Computed values

Crystal  Symmetry  Case  observed  Method  Calculated VBM–CBM gap [eV]
(NO$_2$)$_8$TaSb$_7$F$_{48}$  Immm  -  -  hybrid DFT (HSE06)  5.75
ZrSnS$_3$  Pnma  -  band gap 1.16 eV (powder, optical measurement)  evGW0  1.93
bct In  -  -  band gap 0 eV (a metal, no gap)  DFT (r2SCAN)  0.00
Hf2PtCu  P21/m  -  -  DFT (r2SCAN)  0.00
ZrNF  Pmmn  -  -  DD-r2SCANH with spin-orbit coupling  3.59
MgHg$_8$Zn$_7$O$_{16}$  R$\bar{3}$m  -  -  r2SCANh  2.08
Pd$_{32}$C  Pm$\bar{3}$m  no spin  -  DFT (r2SCAN)  0.00
Y$_6$Bi$_{17}$CrO$_{36}$  P1  -  -  r2SCANh  3.11
Na5Ag3S4  Pccm  -  -  DFT (r2SCAN)  1.09
BaC2O2N2  R-3c  -  -  hybrid DFT (HSE06)  6.01
Ag$_2$HgGeTeSe$_3$  Cm  -  -  r2SCAN+rVV10  0.00
Ca$_3$Ir$_2$Ge$_2$  Pbcm  -  -  hybrid DFT (HSE06)  0.00
LaZn4Ga3  P4/mmm  -  -  r2SCAN+rVV10  0.00
Y7Cu3Te12  P1  -  -  DFT (r2SCAN)  0.76
InGa3Sb4  P-43m  -  Ga0.75In0.25Sb (alloy, F-43m): band gap 0.5 eV (polycrystal, 300 K, electrical and optical)  hybrid DFT (HSE06)  0.52
defect chalcopyrite HgIn$_2$Se$_4$  -  -  band gap 1.45 eV  G0W0 with spin-orbit coupling  1.51
FeSbSe  P2$_1$/c  -  -  DD-r2SCANH with spin-orbit coupling  0.93
ordered Mg$_{0.8}$Zn$_{0.2}$S  I$\bar{4}$  -  -  G0W0 with spin-orbit coupling  5.09
BaTiO3  Amm2  -  BaTiO3 (perovskite, P4mm): band gap 3.3 eV (approximate)  hybrid DFT (HSE06)  3.65
BeHgSi$_2$P$_4$  I$\bar{4}$  -  -  an optimally tuned hybrid with spin-orbit coupling  1.87
Ag$_2$PbP$_2$O$_7$  P$\bar{1}$  -  -  hybrid DFT (HSE06)  4.00
LaCo$_2$GeC  Cmcm  -  -  DFT (r2SCAN)  0.00
Sb$_2$Si$_3$O$_9$  P6$_3$/m  -  -  DD-r2SCANH with spin-orbit coupling  7.02
BaCa2In6O12  P-6  -  -  hybrid DFT (HSE06)  3.65